DFT results

formula & space group & case & theory & remark & result & observed \\
\hline
WSe$_2$ & P6$_3$/mmc, hexagonal & (0001) face, 2H polytype, 26.3 Å slab, relaxed in the 1×1 cell, cut between atomic planes 3.25 Å apart, with Se outermost on both sides, for the W atom 1.66 Å below the outermost atom & r²SCAN+rVV10 & - & outward displacement from the ideal bulk position 0.00 angstrom; in-plane displacement from the bulk position 0.00 angstrom; Bader effective charge Q 1.14 e; closest W-Se contact 2.531 angstrom & - \\
amorphous In-Ga-Zn-O (In:Ga:Zn = 5:1:6) & - & O atom (neighbours Ga at 1.94 Å (which has 4 O), Zn at 1.99 Å (4 O), Zn at 2.00 Å (4 O), Zn at 2.10 Å (4 O); 2.54 Å from the defect) at interstitial H (charge 0; as H on metal; nearest metals Ga at 1.8 Å, Zn at 2.6 Å, Zn at 2.7 Å, Ga at 2.7 Å and In at 3.1 Å) & r2SCAN & a learned potential made the glass; this form is never the stable one in HSE06 & s-projected atomic spin population (PAW sphere) 0.004 electrons; p contribution to the atom's net spin in its projector augmented-wave (PAW) sphere 0.059 electrons & - \\
reaction 2 Co(acac)2(g) + 9 AlH3(N(CH3)3)(g) → Co2Al9(s) + 5 N(CH3)3(g) + 4 CH3CHCH2(g) + 4 C2H4(g) + 4 HCN(g) + 8 CO(g) + 47/2 H2(g) & - & acac: acetylacetonate & r²SCAN+rVV10//rev-vdW-DF2 & this method missed its lab check, putting depositions too far uphill & reaction energy from total electronic energies 22.63 eV; thermodynamic driving force as ΔG of reaction at 200 °C, each gas at 1 bar -6.12 eV; thermodynamic driving force as ΔG of reaction at 300 °C, each gas at 1 bar -11.28 eV; thermodynamic driving force as ΔG of reaction at 400 °C, each gas at 1 bar -16.47 eV & - \\
(Mg, Ta)-codoped w-AlN with Mg on 16.7% and Ta on 8.33% of cation sites & - & -1% biaxially strained (0001) film, disorder represented by a single Al$_{36}$Mg$_8$Ta$_4$N$_{48}$ SQS, concerted polarization flip through the flat-layered hexagonal structure & LDA & not checked against measurements & ferroelectric switching energy barrier 359.5 meV per formula unit; energy of the polarization-reversed state with respect to the starting state, for a fixed dopant arrangement 6.4 meV per formula unit; half of the polarisation reversal 2P_s along the c-axis 133.3 μC cm⁻² & - \\
TaCl$_4$/ε-TaN(10$\bar{1}$1) (N-terminated surface) & - & - & rev-vdW-DF2 & - & d$_{min}$(Ta–N), adsorbate Ta to surface N 2.09 angstrom; shortest Ta_ads–Ta_surf distance 2.65 angstrom; d$_{min}$(Cl–Ta), adsorbate Cl to surface Ta 2.48 angstrom; length of the longest Ta-Cl bond within the adsorbed species 2.72 angstrom & - \\
Mg segregant at the Al-terminated Mo(110)/α-Al$_2$O$_3$(0001) coincidence interface & - & 1 solute per 0.77 nm², 11:4 surface unit cell match, twist angle 7.1°, Al$_2$O$_3$ strain 2.4% and -3.9% & PBEsol & the same calculation in r2SCAN missed its lab check; an idealized interface, with no sites tried inside the Al2O3; the cell's two interfaces act on each other across the thin layer & effect of solute on work of separation, per solute atom, Rice-Wang (positive = cohesion-enhancing, negative = embrittling), Mo-side fracture surface carrying the solute -0.21 eV & - \\
Heusler LuPd$_2$Sn & - & - & r2SCAN & - & unit-cell parameter a 6.666 angstrom & a = 6.64 Å (polycrystal, powder X-ray diffraction) \\
m-phase HfO$_2$ with P21/c symmetry & - & epitaxially strained to the (101) plane of the polar phase at -2% biaxial strain, in its own lowest-energy orientation & r²SCAN+rVV10 & the monoclinic phase is strongly distorted & ⟨Z*⟩ of Hf 5.23 e; ⟨Z*⟩ of O -2.61 e & - \\
boron–nickel neutral-atom pair in isolation & - & lowest state found, referenced to the free atoms & scalar-relativistic CCSD(T) & not checked against measurements & interatomic potential at 1.4 Å -1.943 eV & - \\
C & Fd-3m & interstitial Mo & DD-RSH-CAM & a lower state may be missing; this method missed its lab check & most positive stable charge 1 e; lowest stable charge state -1 e & - \\
the first intermediate in the aqueous cleavage of the Si-N bond of Si(NH2)(OH)2-NHSiH3 (a cluster model of silicon nitride) by water (helped by H3PO4) & - & 3 further explicit waters, etchant at 1 mol/L, associative path; at this point: adduct & B3LYP-D4/C-PCM & - & Si-N bond distance (bond to the leaving group) 1.722 angstrom & - \\
MoCl$_4$···H$_2$O precursor complex on the gas-phase oxidative-addition pathway to MoH(OH)Cl$_4$ & - & triplet state & ωB97X-D3(BJ) & - & r_O–H (bond cleaved in the reaction) 0.97 angstrom; Mayer bond order (MBO) of the O–H bond cleaved during the reaction 0.95; r_Mo–O (bond formed during the reaction) 2.29 angstrom; MBO of the Mo–O bond that forms in the reaction 0.32; r_Mo–H (bond formed during the reaction) 2.78 angstrom; MBO of the Mo–H bond that forms in the reaction 0.00 & - \\
gas-phase reaction NiF2 + SiH4 → NiHF + SiH3F & - & - & transition-state theory on ωB97M(2)//PBE0-D3(BJ) & not checked against measurements; oxidative addition wasn't searched & log10 of the effective first-order rate constant in s⁻¹ for 100 Pa of coreactant at 200 °C 3.2; log10 of the effective first-order rate constant in s⁻¹ for 100 Pa of coreactant at 300 °C 3.4; log10 of the effective first-order rate constant in s⁻¹ for 100 Pa of coreactant at 400 °C 3.5 & - \\
second transition state in the aqueous cleavage of the Si-Si bond of Si(SiH3)2(OH)-SiH3 (a cluster model of silicon) by F⁻ & - & 3 further explicit waters, etchant at 1 mol/L, associative path; at this point: Si-Si breaks and H transfer & ωB97M-V/SMD//B3LYP-D4 & - & Wiberg bond index of the Si–Si bond to the leaving group 0.07; intrinsic atomic orbital partial charge on the central silicon atom 1.10 e; IAO atomic charge on the departing Si atom -0.27 e & - \\
Ag_6/Si(100)-p(2×2), clean, asymmetric dimers & - & lowest total energy among the structures sampled, no cluster-surface reaction & rev-vdW-DF2 & the same calculation in r2SCAN+rVV10 missed its lab check; may include a change of the surface itself & average adatom–adatom binding energy per atom of the cluster, isolated-adatom reference (positive = attractive) 0.23 eV; single-atom removal energy, referenced to an isolated adatom on the surface 0.29 eV & - \\
amorphous In-Ga-Zn-O (In:Ga:Zn = 2:2:1) & - & O atom (bonded to 3 In and 1 Ga at 2.09 to 2.29 Å), quenched sample no. 5, free of defects & r2SCAN & such values missed their lab check; a learned potential made the glass & ¹⁷O quadrupolar coupling constant C_Q -2.13 MHz; electric field gradient asymmetry parameter 0.46 & - \\